Calculated properties

cubic LiRuSiV (space group F-43m, #216)
functional: r²SCAN0
volume: 12.1 Å³ per atom

orthorhombic CsPbBr3 (space group Pnma), -1.5% biaxial strain in the (010) plane
functional: PET-MAD-S 1.6 (machine-learned potential)
volume: 37.8 Å³ per atom
measured: unstrained CsPbBr3 (Pnma): volume 39.66 Å³/atom (293 K, diffraction)

orthorhombic GeNa2O4Pb (space group I222, #23)
functional: DFT (r2SCAN)
volume: 13.9 Å³ per atom

monoclinic C5H8N4O4 (space group Cc, #9), P = 2 GPa
functional: SevenNet-0+D3(BJ) (machine-learned potential)
volume: 8.4 Å³ per atom
measured: C5H8N4O4 (Cc) at ambient pressure: volume 9.56 Å³/atom (293 K, diffraction)